Crystal, Space group, Method, Bulk elastic modulus [GPa], measured
Ba2CdTe3, "Pnma, #62", r2SCAN+rVV10, 33, -
Pd6Ag3Sn, P2/m, r2SCAN meta-GGA, 149, -
ScCo, "Pm-3m, #221", r2SCAN meta-GGA, 101, -
NbAs2, "C2/m, #12", r2SCAN meta-GGA, 135, -
BaCuScS3, "Cmcm, #63", r2SCAN+rVV10, 68, -
zinc-blende MnTe, -, r2SCAN meta-GGA, 40, "MnTe (F-43m): bulk modulus 37 GPa (film, from Brillouin-scattering elastic constants)"
Hf3Ag4, "I4/mmm, #139", r2SCAN meta-GGA, 130, -
CsPd2Sb, "Pmmn, #59", r2SCAN+rVV10, 37, -
Li5Ag, "C2/m, #12", DFT (PBEsol), 22, -
CaFeSi4O10, "P4/ncc, #130", r2SCAN+U, 105, -
Ca2PdGa7, "P-4m2, #115", DFT (PBEsol), 67, -
Zr2Mn3Ir, R-3m, r2SCAN meta-GGA, 128, -
In5Bi3, "I4/mcm, #140", r2SCAN+rVV10, 48, -
tetragonal WSi2, I4/mmm, r2SCAN meta-GGA, 235, bulk modulus 222 GPa
Mg3Te2S, "Cc, #9", r2SCAN+rVV10, 45, -
TiV2O7, "Pa-3, #205", DFT (PBEsol), 73, -
LaMoN3, "C2/c, #15", r2SCAN meta-GGA, 92, -
Mg2CdSe3, "Cmc21, #36", r2SCAN+rVV10, 52, -
HfMoP, "P4/nmm, #129", r2SCAN meta-GGA, 157, -
Sn4Se4Br, "I4/m, #87", r2SCAN+rVV10, 35, -
HfTaNi6, "P-6m2, #187", r2SCAN meta-GGA, 223, -
BiPd2O4, "P-1, #2", r2SCAN meta-GGA, 105, -
Mg7Ga, "Fm-3m, #225", r2SCAN meta-GGA, 42, -
Ga3Se4, "Fd-3m, #227", r2SCAN meta-GGA, 64, -